CdTiO3 [R3c] | HSE06, on the structure from r2SCAN | electronic contribution to the relative permittivity at the HSE06 level: 5.14
KTlSe (potassium thallium selenide) [Pnma, No. 62] | DFT-r2SCAN | ε∞ (r2SCAN): 5.54
ordered GeSe₀.₂S₀.₈ [R3m, No. 160] | DFT-r2SCAN | heat of formation: -0.2 eV/atom
ZnMn4N5 [I4/m] | DFT-r2SCAN | incompressibility: 226 GPa
Li₄ON₂ [Imm2, No. 44] | DFT-r2SCAN | net spin moment: 0.0 Bohr magnetons per atom
Ca3YbVO5 [Cm] | r2SCAN+U | heat of formation: -3.0 eV/atom
BaZrO₃ (barium zirconate) [R3̄, No. 148], spin-paired calculation | r2SCAN+rVV10 | atomic volume: 16 Å³ per atom; vs lab value: BaZrO3 (Pm-3m): volume = 14.73 Å³/atom (diffraction)
C-type yttrium oxide, spin-paired calculation | vdW-DF-cx | atomic volume: 15 Å³ per atom; vs lab value: Y2O3 (Ia-3): volume = 14.91 Å³/atom (diffraction)
Mo₂C₈O₂NCl₄ [Amm2, No. 38] | r2SCAN+rVV10 (remark: the magnetic order is undecided) | largest atomic magnetic moment: 0.08 μB | μ0M: 0.02 T | unsigned degree of spin polarisation at EF: 0.00 % | energy of the lowest non-ferromagnetic order relative to the ferromagnetic state: 3 meV per magnetic atom
Sn₂₁Au₂₁Pt₄Sc₂₅Sb₄ [R3m, No. 160] | r2SCAN+rVV10 | density ρ: 9.04 g/cm3
ordered CdAs₀.₅P₀.₅ [P2₁/c, No. 14] | r2SCAN+rVV10 | incompressibility: 66 GPa
Tl2HgS2 [C2/m] | DFT-r2SCAN | atomic volume: 30 Å³ per atom
BaAg₄Cd intermetallic [Cmmm, No. 65], (130) face | DFT-PBEsol | γ_surf: 0.8 J/m²
AlGe₂Si₂As [Pmn2₁, No. 31] | r2SCAN+rVV10 | calculated Eg: 0.8 eV
PdPtSe₃ (palladium platinum selenide) [P2/c, No. 13] | r2SCAN+rVV10 | density ρ: 7.62 g/cm3 | ΔE vs. competing phases: 171 meV per atom | atomisation energy per atom: 3.98 eV/atom | N(EF): 0.24 per eV per atom
ScSr₂SbO₆ [P2₁/c, No. 14] | DFT-r2SCAN | interband spacing to the next-higher band at the electron band edge: 0.36 eV | minimum splitting between the top two valence bands near the VBM: 0.00 eV | mh* along the lightest direction: 2.28 mₑ | hole effective mass in the heaviest direction: 3.09 mₑ | absolute VBM offset between spin channels: 0.00 eV | energy separation between the highest and second-highest valence bands at the VBM k-point: 0.00 eV
LiCuAl₄ intermetallic [I4/mmm, No. 139], (114) face | DFT-r2SCAN | γ_surf: 0.9 J/m²
TiNi11Be8 [P4/mmm], (115) surface, no spin | DFT-r2SCAN | work function φ: 5.1 eV
beta-lithium beryllium silicate, (011) face | DFT-r2SCAN (remark: may be polar) | γ_surf: 1.0 J/m²
Ta₁₃Nb₂ intermetallic [P4₂/mnm, No. 136] | DFT-PBEsol | modulus of rigidity: 58 GPa | Young's modulus: 160 GPa
K₂CoV₂O₇ (potassium cobalt vanadium oxide) [P4̄2₁m, No. 113] | r2SCAN+U | incompressibility: 42 GPa
GaTe (gallium telluride) [I4/mcm, No. 140], (110) face | r2SCAN+rVV10 | γ_surf: 0.3 J/m²
AlB2-type uranium diboride | r2SCAN, at 300 K with vibrations | r2SCAN volume at room temperature including vibrational effects: 11.26 Å³ per atom; vs lab value: volume = 11.28 Å³/atom (diffraction)
ZnBeSe2 [I-42d], temperature: 300 | DFT-r2SCAN | κL along the highest-κ direction at room temperature (r2SCAN, BTE): 18.15 W/(m K) | lattice contribution to the thermal conductivity at room temperature (directional average, single isotope per element, r2SCAN + BTE): 19.18 W/(m K) | four-phonon contribution to the total scattering rate of heat-carrying phonons at room temperature (BTE, r2SCAN): 8.0 % | phonon mean free path at 50% cumulative lattice thermal conductivity at room temperature (BTE, r2SCAN): 172.5 nm | κ_lat along the a axis at room temperature from the phonon Boltzmann equation in r2SCAN: 17.78 W/(m K) | component of the lattice thermal conductivity tensor along b at room temperature (DFT-r2SCAN, BTE): 17.78 W/(m K)
MoF₃ (molybdenum trifluoride) [R3̄c, No. 167] | r2SCAN+U | calculated lowest direct bandgap: 4.43 eV
BeP₂ (beryllium diphosphide) [C222₁, No. 20] | DFT-r2SCAN | calculated Eg: 1.4 eV
MnNd₂BaSeS₄ [C2/m, No. 12] | DFT-r2SCAN | atomic volume: 25 Å³ per atom
SiO2 [I-42d], temperature: 600 | DFT-r2SCAN | phonon thermal conductivity along the c axis at 600 K from r2SCAN Boltzmann transport calculations: 5.11 W/(m K)
Sc2SeS2 [Immm] | r2SCAN+rVV10 | atomic volume: 22 Å³ per atom
Ni₂Ga₂Al intermetallic [P3̄m1, No. 164] | DFT-r2SCAN | root mean square Fermi velocity: 8.01 10⁵ m/s | plasma frequency along the a axis: 5.81 eV | Drude plasma frequency for E ∥ b: 5.81 eV | c-axis plasma frequency: 4.96 eV
Ge₄SiO₄Te₂S₄ [I4̄, No. 82], gap: HSE06, wavelength: 193, period: 100, width: 30, height: 150 | Meep, on r2SCAN with the gap of HSE06 | wire-grid PER at 193 nm: 27.8 dB | wire grid polarizer transmission (193 nm): 32 %
Sb2Te2S [R-3m] | r2SCAN+D4 | modulus of rigidity: 18 GPa | Young's modulus: 45 GPa